Computed values

PET-OMat-S (machine-learned potential) run on FeCa2O2F2 (space group No. 139) finished: volume per atom = 13.4 Å3/atom
GGA-PBEsol run on LiCu2AsS4 (space group I-42m) finished: volume per atom = 18.4 Å3/atom
r²SCAN+rVV10 run on WVSe2Te2 (space group No. 156) finished: volume per atom = 23.1 Å3/atom
r²SCAN run on AlGa3N4 (space group No. 121), [001] axis strained uniaxially by -4.5% finished: volume per atom = 11.0 Å3/atom
PET-OMAD-S (machine-learned potential) run on 4H-metallic silver (space group No. 194), biaxially strained by +2% in the (0001) plane finished: volume per atom = 17.0 Å3/atom [experimental value: unstrained Ag (P63/mmc): volume = 18.04 Å³/atom (diffraction)]
r²SCAN run on Ga2AgKS4 (space group No. 121) finished: volume per atom = 23.8 Å3/atom
EAM (force field) run on NiCu3 (space group Pmmm) finished: volume per atom = 11.7 Å3/atom
GGA-PBEsol run on AuNa2Cl (space group No. 225) finished: volume per atom = 22.3 Å3/atom
PET-MAD-S 1.6 (machine-learned potential) run on In4NP2As (space group No. 160), at 4 GPa finished: volume per atom = 22.4 Å3/atom
HSEsol run on Cu3Ir (space group No. 194) finished: volume per atom = 12.1 Å3/atom
GAM run on Ga4AlAs2Sb3 (space group Cm) finished: volume per atom = 28.6 Å3/atom
r²SCAN run on CaLiSeCl (space group No. 160) finished: volume per atom = 30.0 Å3/atom